rev-vdW-DF2 run on cubic SrZrO₃ finished: bulk modulus = 159 GPa; vs lab value: SrZrO3 (Pnma): bulk modulus 157 GPa (powder, quoted from McKnight et al. and Knight and Bull)
HSE06@PBE run on Sb₂Te₃, 2D slab finished: electron affinity = 4.16 eV
DFT (PBEsol) run on LuBiSc₂O₆ (P4/mmm) finished: lowest optical phonon at the zone centre (negative if imaginary) = -231.1 cm⁻¹
DFT-LDA run on MgZnSe₂ (P4/mmm) finished: volume = 19.0 Å³/atom
DFT (PBE) run on CrO₂ (Pnma), spins ferromagnetic finished: density of states within about 0.4 eV of the Fermi level = 0.367 states/eV per atom, spin polarisation near the Fermi level = 99.90 %, largest spin moment on one atom = 2.068 μB
DFT (PBE) run on RbNaHI (P4mm) finished: density = 2.792 g/cm³, mean distance to the nearest neighbour = 2.685 Å, lattice constant a = 4.342 Å, lattice constant c = 7.456 Å, mean distance from the Rb site to its 4 nearest neighbours = 3.130 Å
PET-MAD-S 1.6 (machine-learned potential) run on ZrSnSe₄, 2D slab finished: energy of formation = -0.94 eV/atom
DFT (PBEsol) run on ilmenite-type LiAsO₃ finished: static permittivity = 10.9
DFT-LDA run on InGaAl₂N₄ (Pmm2) finished: calculated smallest direct gap = 1.936 eV
CHGNet 0.3.0 (machine-learned potential) run on TiWO₅ (I4mm) finished: volume = 17.7 Å³/atom
PET-OMat-S+D3(BJ) (machine-learned potential) run on Mg3SSeTe (P3m1) finished: volume = 26.7 Å³/atom
MACE-MPA-0 (machine-learned potential) run on Cu₂MnHfS₄ (I4̄2m) (remark: not the ground state) finished: elastic constant C44 = 21.67 GPa, Poisson's ratio (Hill average) = 0.382, longitudinal speed of sound in a polycrystal = 4.378 km/s, transverse speed of sound in a polycrystal = 1.915 km/s, elastic Debye temperature = 234.8 K
PET-MAD-S 1.6 (machine-learned potential) run on C₃Si₅ (R3m) finished: volume = 12.4 Å³/atom
HSE06@PBE run on NaMgAs (P4/nmm), at 2 GPa finished: calculated smallest direct gap = 1.978 eV
DFT-LDA run on MnS₂ (Pa3̄), spins alternating (001) planes finished: net moment = 0.00 μB/atom
vdW-DF2 run on LuNbO4 (P-4m2) (remark: doubtful) finished: mean electron mass = 0.62 m_e